First-principles data

| formula | space group | system | lab value | theory | calculated bandgap energy [eV] |
|---|---|---|---|---|---|
| Ga3AsBi2 | P3m1 | - | - | HSE06 | 0.0 |
| AlGa3Sb2Bi2 | Fmm2 | - | - | PBEsol | 0.0 |
| K2SiAs2 | Ibam | - | - | PBEsol | 1.0 |
| PbZrO4 | I-4m2 | on the lattice of ZrSnO4 | - | LDA | 2.0 |
| AlGa2N3 | I-4m2 | -1.6% uniaxial strain along [110] | AlGa2N3 (alloy, P63mc): band gap = 4.09 eV (film, photoluminescence peak) | HSE06 | 3.7 |
| MgNa2Ba | Fm-3m | on the lattice of BaCa2Mg | - | SCAN | 0.0 |
| InTi3N | Pmmm | - | - | SCAN | 0.0 |
| AuGaSSe | Cm | - | - | rVV10 | 0.0 |